Calculated properties

| Formula | Space group | System | lab value | Functional | Remark | Result |
|---|---|---|---|---|---|---|
| CO2 | Pnma | - | - | rev-vdW-DF2 | - | hole conductivity effective mass (directional harmonic mean) 3.843 m₀ |
| CuTe5 | No. 65 | - | - | HSE06 | doubtful: it includes the strain energy of another functional's geometry | formation enthalpy 0.05 eV atom⁻¹ |
| Sr2PtNiO6 | R-3 | - | - | SevenNet-l3i5 (machine-learned potential) | - | cell volume per atom 12.8 Å³/atom |
| Au2CuSn4 | No. 12 | at 1 GPa | - | WC | - | density of states N(E) averaged over approximately E_F ± 0.2 eV 0.316 states/eV per atom |
| MgHf3C | No. 221 | - | - | SCAN | - | formation enthalpy -0.37 eV atom⁻¹ |
| CrIr3 | No. 221 | +1.5% uniaxial strain along [111] | - | WC | - | density of states N(E) averaged over approximately E_F ± 0.2 eV 0.739 states/eV per atom; mean Fermi velocity ⟨v_F⟩ 5.591 10⁵ m/s; spin polarization near E_F 40.45 %; maximum spin magnetic moment on a single atom 1.671 μ_B |
| Mo2RhNi | P4/mmm | - | - | PBEsol | - | frequency of the lowest Γ-point optical mode (negative values denote imaginary frequencies) 138.6 cm^-1 |
| Ti4IrCo | No. 123 | - | - | SevenNet-0 (machine-learned potential) | - | frequency of the lowest Γ-point optical mode (negative values denote imaginary frequencies) 72.05 cm^-1 |
| anatase (TiO2) | - | -0.5% uniaxial strain along [100] | unstrained TiO2 (I41/amd): volume = 11.36 Å³/atom (diffraction) | PBEsol | - | cell volume per atom 11.4 Å³/atom |
| HfMnRhIr | No. 111 | on the lattice of HfMnRhFe | - | PBEsol | - | nearest-neighbor distance averaged over all atoms 2.613 Å; average of the 14 shortest interatomic distances from the Ir site 2.809 Å |
| CeNbO4 | No. 15 | - | - | SOGGA | doubtful: it includes the strain energy of another functional's geometry | formation enthalpy -3.08 eV atom⁻¹ |
| C16H11ClO | P1 | +0.75% uniaxial strain along [010] | unstrained C16H11ClO (P1): volume = 10.22 Å³/atom (100 K, diffraction) | rVV10 | - | cell volume per atom 9.9 Å³/atom |